Within rev-vdW-DF2, HfTiZnIn [P4mm, No. 99] is found to have a density of states within about 0.2 eV of the Fermi level of 1.012 states/eV per atom and a mean Fermi velocity of 2.507 10⁵ m/s.

Within r2SCAN, W₈Hg [I4/mmm, No. 139] (uniaxial strain ε = +3.6% along [001]) is found to have a density of states within about 0.2 eV of the Fermi level of 0.713 states/eV per atom, an energy relative to the unstrained cell of 20.00 meV/atom and a uniaxial stress, positive in tension of 10.63 GPa.

W4Mo [Fmmm] was studied in r2SCAN, where its density of states within about 0.2 eV of the Fermi level equals 0.441 states/eV per atom.

cubic BaZrO₃ [Pm3̄m, No. 221] (uniaxial strain ε = -1% along [001]) was studied in rSCAN, where its calculated smallest direct gap equals 3.939 eV. Experiment gives unstrained BaZrO3 (cubic perovskite, Pm-3m) a smallest direct gap of 4.89 eV (UV-visible transmittance).

AgTaPt₂ [Pmm2, No. 25] was studied in r2SCAN, where its resistivity at 300 K equals 17.4 μΩ cm.

Ba₂Mg₃Ge [R3̄m, No. 166] was studied in SevenNet-0 (machine-learned potential), where its bulk modulus equals 27 GPa.

Within SCAN, NiB [Pnma] is found to have a formation energy of -0.24 eV/atom. As measured, NiB (orthorhombic, Cmcm) has a formation enthalpy of -46.4 kJ/mol, or -0.24 eV/atom (298 K).

LuYO₃ [P2₁/m, No. 11] was studied in DD-RSH-CAM+SOC, where its calculated smallest direct gap equals 5.254 eV.

Within PBEsol, Ag₂Cu₂TiTe₄ [I4̄2m, No. 121] (biaxially strained by +1.5% in the (001) plane) is found to have a lowest optical phonon at the zone centre (negative if imaginary) of 47.55 cm⁻¹.

Within revTPSS, Sr₃In₂O₅Se [P4/mmm, No. 123] (remark: doubtful: it includes the strain energy of another functional's geometry) is found to have a formation energy of -2.09 eV/atom.

Sc₂Zr₂Cu [I4/mmm, No. 139] (using the Sc₂Zr₂Ag cell parameters) was studied in PBEsol, where its density of states within about 0.2 eV of the Fermi level equals 1.360 states/eV per atom, its Drude plasma energy (mean over directions) equals 3.544 eV, its Drude plasma energy (in the basal plane) equals 3.833 eV, its Drude plasma energy (along c) equals 2.879 eV, its resistivity times mean free path, ρλ (mean over directions) equals 11.23 10⁻¹⁶ Ω m² and its resistivity times mean free path, ρλ (in the basal plane) equals 10.06 10⁻¹⁶ Ω m².

Within vdW-DF3-opt2, MgSc2Hf [P4/mmm] is found to have a lowest optical phonon at the zone centre (negative if imaginary) of 125.7 cm⁻¹.